First-principles data

hybrid DFT (HSE06) gives Na3Fe5O9 (C2/c, No. 15) a theoretical band gap of 3.68 eV.

HSE06+D3 predicts that InAsSe3 (Cmc21) has a theoretical band gap of 1.15 eV.

r2SCANh gives Ca7GeTa12O38 (R3, No. 146) a theoretical band gap of 4.10 eV.

hybrid DFT (HSE06) gives PtIn7As8S32 (C2) a theoretical band gap of 1.28 eV.

DFT (r2SCAN) predicts that La4Mg3O9 (Cc, No. 9) has a theoretical band gap of 3.71 eV.

r2SCAN+rVV10 predicts that Cu2HgSiSeS3 (Cm) has a theoretical band gap of 0.61 eV.

G0W0 with spin-orbit coupling gives Ba2PdO3 (Immm, No. 71) a theoretical band gap of 1.77 eV.

r2SCAN0 gives Y8Sc7InO24 (P-1, No. 2) a theoretical band gap of 7.60 eV.

hybrid DFT (HSE06) predicts that Ge3TeSe2 (Cmc21, No. 36) has a theoretical band gap of 0.05 eV.

r2SCAN+rVV10 predicts that sulvanite-type Cu3TaSe4 has a theoretical band gap of 1.74 eV. In experiments on it, the band gap is 2.43 eV (powder, optical absorption).

hybrid DFT (HSE06) predicts that Sr2Fe2O5 (Fmmm, No. 69) has a theoretical band gap of 3.13 eV. Experimentally, Sr2Fe2O5 (Ima2) has a band gap of 2.0 eV (film, optical transmission edge).

GW (G₀W₀@r2SCAN) gives Mg3HgS4 (P-43m) (start: r²SCAN) a theoretical band gap of 3.69 eV.